Simulation summary

Task: estimate the LDA result for Sn₂Ge₃C₃ (Pm, No. 6) (remark: doubtful: it relaxed to a cell whose proportions differ from the given one's by over 8%).
Answer: V/N 16.0 A^3/atom

Task: estimate the PET-OMat-S (machine-learned potential) result for ordered InP₀.₅As₀.₂₅Sb₀.₂₅ (Pm, No. 6) (under uniaxial strain of +0.75% in the [001] direction).
Answer: V/N 29.8 A^3/atom

Q: What does PET-OMAD-S (machine-learned potential) give for Cu₂ZnPbS₄ (I4̄, No. 82)?
A: The V/N is 20.1 A^3/atom.

Q: What does r2SCAN+SOC give for AlSb (F-43m) (+3% biaxial strain in the (111) plane)?
A: The V/N is 30.9 A^3/atom.
When unstrained AlSb (F-43m) is measured, the volume is 28.86 Å³/atom (diffraction).

Task: estimate the LDA result for GeSb₂S₄ (R3m, No. 160) (+1.5% (0001) biaxial strain).
Answer: V/N 22.0 A^3/atom

Task: estimate the r2SCAN result for MgZnAsCl (P3m1) (at 3 GPa).
Answer: V/N 22.2 A^3/atom

Q: What does PBEsol give for Ta₃Al₃C₅ (P6₃/mmc, No. 194) (under uniaxial strain of -1% in the [11̄00] direction)?
A: The V/N is 11.0 A^3/atom.

Q: What does MS2 give for SnGeSe4 (I-4) (+0.75% biaxial strain in the (001) plane)?
A: The V/N is 30.5 A^3/atom.

Q: What does PBEsol give for WVN₂ (P3̄m1, No. 164)?
A: The V/N is 9.2 A^3/atom.

Task: estimate the r2SCAN result for Au₂CuSn₃ (Cm, No. 8) (-3% (010) biaxial strain).
Answer: V/N 21.0 A^3/atom

Q: What does LDA give for manganese telluride (P6₃/mmc, No. 194)?
A: The V/N is 21.5 A^3/atom.
As measured, MnTe (Fm-3m) has a volume of 26.73 Å³/atom (diffraction).

Task: estimate the rev-vdW-DF2 result for SnZnSSe (P-6m2) (at 2 GPa).
Answer: V/N 26.5 A^3/atom